C5 Si4 Sn1 in P3m1, +0.5% biaxial strain in the (11-20) plane / DFT-PBE / unit cell dimension a: 3.204 Å / cell parameter along the c axis: 13.21 Å / density ρ: 4.132 g/cm3 / average nearest-neighbor distance: 1.915 Å / shortest Sn–neighbor distance in the first coordination shell: 2.072 Å / d<sub>max</sub> from Sn to its first coordination shell: 2.225 Å
Ga1 In1 N8 Y6 in C2/m, +1.6% uniaxial strain along [010] / DFT (LDA) / unit cell dimension a: 21.42 Å / lattice parameter b: 3.426 Å / cell parameter along the c axis: 5.802 Å / density ρ: 6.494 g/cm3 / average nearest-neighbor distance: 2.312 Å / shortest In–neighbor distance in the first coordination shell: 2.274 Å
C2 Mo1 Si1 in P3m1 / DFT-PBE / unit cell dimension a: 3.125 Å / cell parameter along the c axis: 11.04 Å / density ρ: 5.268 g/cm3 / average nearest-neighbor distance: 1.940 Å
Cd3 S4 Zn1 in P3m1, -2.4% biaxial strain in the (0001) plane / DFT (LDA) / unit cell dimension a: 3.874 Å / cell parameter along the c axis: 13.39 Å / density ρ: 5.065 g/cm3 / average nearest-neighbor distance: 2.396 Å / shortest S–neighbor distance in the first coordination shell: 2.279 Å / d<sub>max</sub> from S to its first coordination shell: 2.471 Å
Ca1 Fe2 O6 Sr1 in P4/mmm / DFT-PBE / unit cell dimension a: 3.820 Å / cell parameter along the c axis: 7.626 Å / density ρ: 5.005 g/cm3 / average nearest-neighbor distance: 2.058 Å / shortest Ca–neighbor distance in the first coordination shell: 2.661 Å / d<sub>max</sub> from Ca to its first coordination shell: 2.701 Å
Al1 Ga1 N2 in Cm / DFT (r2SCAN) / unit cell dimension a: 16.33 Å / lattice parameter b: 3.146 Å / cell parameter along the c axis: 5.095 Å / density ρ: 4.748 g/cm3 / average nearest-neighbor distance: 1.902 Å / β (conventional cell): 90.01 °
Al1 Ba1 H1 Si1 in P3m1 / rVV10 / unit cell dimension a: 4.333 Å / cell parameter along the c axis: 5.265 Å / density ρ: 3.751 g/cm3 / average nearest-neighbor distance: 2.154 Å [observed: a = 4.309 Å (powder)]
Ga1 In1 Te2 in P-6m2 / PBE+D3(BJ) / unit cell dimension a: 4.191 Å / cell parameter along the c axis: 17.15 Å / density ρ: 5.599 g/cm3 / average nearest-neighbor distance: 2.694 Å
LuAgSSe in I41md / DFT (r2SCAN) / unit cell dimension a: 5.458 Å / cell parameter along the c axis: 11.99 Å / density ρ: 7.326 g/cm3 / average nearest-neighbor distance: 2.700 Å
graphite (C) in P63/mmc, -1% biaxial strain in the (0001) plane / r2SCAN+rVV10 / unit cell dimension a: 2.433 Å / cell parameter along the c axis: 6.656 Å / density ρ: 2.339 g/cm3 / average nearest-neighbor distance: 1.405 Å / shortest C–neighbor distance in the first coordination shell: 1.405 Å / d<sub>max</sub> from C to its first coordination shell: 1.405 Å [observed: unstrained C (hexagonal diamond (lonsdaleite, 2H), P63/mmc): density 3.52 g/cm³ (theoretical density from lattice constants); unstrained C (hexagonal graphite, P63/mmc): a = 2.461, c = 6.709 Å (293 K, average of several determinations, X-ray diffraction)]
RuNiSi2 in P4/mmm, at 3 GPa / DFT-PBEsol / unit cell dimension a: 2.896 Å / cell parameter along the c axis: 5.490 Å / density ρ: 7.789 g/cm3 / average nearest-neighbor distance: 2.443 Å / shortest Si–neighbor distance in the first coordination shell: 2.420 Å / d<sub>max</sub> from Si to its first coordination shell: 2.911 Å
rock-salt SnSb in Fm-3m / DFT-PBEsol / unit cell dimension a: 6.077 Å / density ρ: 7.118 g/cm3 / average nearest-neighbor distance: 3.038 Å [observed: a = 6.142 Å (cubic B1), density 6.94 g/cm³ (B1)]
Cu1 Li1 S8 Ti4 in F-43m / DFT-PBE / unit cell dimension a: 10.08 Å / density ρ: 3.363 g/cm3 / average nearest-neighbor distance: 2.336 Å / shortest Cu–neighbor distance in the first coordination shell: 2.271 Å / d<sub>max</sub> from Cu to its first coordination shell: 2.271 Å
Ag2 In2 Sn1 in Cm / DFT-PBEsol / unit cell dimension a: 9.728 Å / lattice parameter b: 4.305 Å / cell parameter along the c axis: 6.762 Å / density ρ: 8.745 g/cm3 / average nearest-neighbor distance: 2.968 Å / β (conventional cell): 130.8 °
TmFe6Au3Al in R-3c / DFT-PBE / unit cell dimension a: 7.493 Å / cell parameter along the c axis: 22.79 Å
cubic perovskite PbTiO<sub>3</sub>, at 2.5 GPa / DFT-PBEsol / unit cell dimension a: 3.902 Å / density ρ: 8.473 g/cm3 / average nearest-neighbor distance: 2.112 Å / shortest O–neighbor distance in the first coordination shell: 1.951 Å / d<sub>max</sub> from O to its first coordination shell: 1.951 Å / relative volume variation: -1.252 % [observed: PbTiO3 (cubic perovskite, Pm-3m) at ambient pressure: a = 3.96 Å; PbTiO3 (macedonite, tetragonal, P4mm) at ambient pressure: density 7.82 g/cm³ (natural mineral)]